At the r2SCAN meta-GGA level, TlMg8Sb7F40 (space group P1) (no spin) shows a ΔEf of -2.98 eV/atom.
At the r2SCAN meta-GGA level, ThRuSiN (space group P4/nmm) shows a mean atomic volume of 17.7 A^3/atom.
According to r2SCAN+rVV10, La3Sc (space group Pm-3m) has an elongation of the equilibrium morphology of 1, a flatness of the equilibrium crystal shape of 1, an average surface energy γ_avg of the Wulff particle of 1.035 J m-2, a 5 nm particle formation energy of 0.311 eV/atom and a sphericity Ψ of the equilibrium particle shape of 0.96.
According to r2SCAN meta-GGA, fcc Pr (space group Fm-3m) (no spin) has a ΔEf of 0.01 eV/atom.
At the r2SCAN+rVV10 level, Pb4Sn11WTe16 (space group I4/mmm) shows a shear modulus of 21 GPa and a Young's modulus of elasticity of 54 GPa.
At the r2SCAN meta-GGA level, Mg2Rh (space group I4/mmm) shows a density ρ of 5.00 g/cm^3, an E_compound − E_competing phases of -28 meV/atom, a cohesion energy of 3.38 eV/atom and a density of states at the Fermi level of 0.30 per eV per atom.
According to r2SCAN meta-GGA, the (112) surface of Cu2CdGeTe4 (space group I-42m) (remark: may be polar) has a surface formation energy of 0.39 J m-2.
At the G0W0@r2SCAN level, Ba2SiSe4 (space group P21/m) (start: r²SCAN) shows a G0W0-corrected r2SCAN minimum direct band gap of 3.98 eV and a minimum direct gap minus fundamental gap from G0W0 on top of r2SCAN of 0.00 eV.
According to an optimally tuned hybrid (PBE-based, with a spin-orbit correction), magnesium iodate (Mg(IO3)2) (space group P21) has a computed smallest vertical gap minus fundamental gap at the optimally tuned hybrid level of 0.06 eV.
According to r2SCAN meta-GGA, barium monosilicide (BaSi) (space group Cmcm) has a ΔEf of -0.53 eV/atom. In experiments on it, the formation enthalpy is -100.2 kJ/mol, or -0.5193 eV/atom (powder, Knudsen effusion vapour pressures).
According to r2SCAN meta-GGA, HfNbNi6 (space group Pmm2) has a shear modulus of 79 GPa and a Young's modulus of elasticity of 211 GPa.
According to r2SCAN+rVV10, calcium orthotellurate (Ca3TeO6) (space group P21/c) has a density ρ of 4.44 g/cm^3, an E_compound − E_competing phases of -75 meV/atom and a cohesion energy of 5.31 eV/atom.
At the r2SCAN meta-GGA level, the (001) surface of Nb2Al3 (space group I4/mmm) shows a workfunction of 4.41 eV.
According to r2SCAN+rVV10, the (20-1) surface of Pb5S2Br6 (space group C2/m) has a surface formation energy of 0.20 J m-2.
At the r2SCAN meta-GGA level, Fe6GaB2 (space group Immm) shows a largest atom-resolved magnetic moment of 2.64 μ_B, a spontaneous magnetization of 1.79 T, a magnitude of the spin polarization at the Fermi level of 34 % and an energy of the lowest non-ferromagnetic order relative to the ferromagnetic state of 109 meV per magnetic atom.
According to r2SCAN meta-GGA, Cu2GaSe2S (space group Cc) has a bulk modulus K of 76 GPa.
According to r2SCAN meta-GGA, KZnGaF6 (space group P312) has a ΔEf of -2.88 eV/atom.
At the r2SCAN+rVV10 level, Ni2Te4I (space group C2) (remark: the magnetic order is undecided) shows a largest atom-resolved magnetic moment of 0.71 μ_B, a spontaneous magnetization of 0.06 T and a magnitude of the spin polarization at the Fermi level of 45 %.
According to G0W0 with spin-orbit coupling, ordered Ga0.75Al0.25P (space group I-42m) has a computed bandgap of 2.43 eV.
According to HSE06, as a correction to r2SCAN, the (110) surface of CsCuO2 (space group Cmcm) has a HSE06 electron affinity of 1.48 eV and a HSE06 E_vac − E_VBM at the most stable surface of 4.50 eV.
At the r2SCAN meta-GGA level, the (110) surface of Ag16ScAl15Se8S24 (space group P1) shows a surface formation energy of 0.57 J m-2.
According to the study of a defect (r2SCAN, against HSE06's band edges), a Si interstitial defect in LiNbO3-type zinc metastannate (space group R3c) has an E_form (mid-gap Fermi level, growth conditions favoring the defect) of -0.68 eV and an interstitial formation energy at mid-gap (elemental reference) of -4.37 eV.
According to r2SCAN meta-GGA, Sr2SiS4 (space group P21/m) has a mean atomic volume of 24.6 A^3/atom.
According to r2SCAN meta-GGA, the (111) surface of Gd2Zr2O7 (space group Fd-3m) has a surface formation energy of 1.01 J m-2.
At the HSE06 hybrid DFT level, KFeSiO4 (space group P31c) shows a largest atom-resolved magnetic moment of 3.83 μ_B, a spontaneous magnetization of 0.00 T and an energy of the lowest non-ferromagnetic order relative to the ferromagnetic state of -8 meV per magnetic atom.
According to r2SCAN meta-GGA, AgZn4 (space group P21/m) has a density ρ of 8.38 g/cm^3, an E_compound − E_competing phases of 5 meV/atom, a cohesion energy of 1.78 eV/atom and a density of states at the Fermi level of 0.20 per eV per atom.
According to r2SCAN meta-GGA, a neutral O monovacancy in SnNbO4 (space group Cm) (O-rich) has a defect formation energy of 2.58 eV.
According to r2SCAN+rVV10, CsNa5As2 (space group Immm) has a density ρ of 2.54 g/cm^3, an E_compound − E_competing phases of 33 meV/atom and a cohesion energy of 2.07 eV/atom.
At the r2SCAN meta-GGA level, La4Ru (space group Pbcm) shows a largest atom-resolved magnetic moment of 0.37 μ_B, a spontaneous magnetization of 0.00 T, a magnitude of the spin polarization at the Fermi level of 0.00 % and an energy of the lowest non-ferromagnetic order relative to the ferromagnetic state of -4 meV per magnetic atom.
At the HSE06+D3 level, SeF6 (space group R-3) shows a mean atomic volume of 14.7 A^3/atom.
At the r2SCAN+rVV10 level, NaScTe2 (space group R-3m) shows a density ρ of 4.72 g/cm^3, an E_compound − E_competing phases of -95 meV/atom and a cohesion energy of 4.00 eV/atom.
According to r2SCAN+rVV10, Ga2SbTe3 (space group Immm) has a density ρ of 6.52 g/cm^3, an E_compound − E_competing phases of 168 meV/atom, a cohesion energy of 2.88 eV/atom and a density of states at the Fermi level of 0.45 per eV per atom.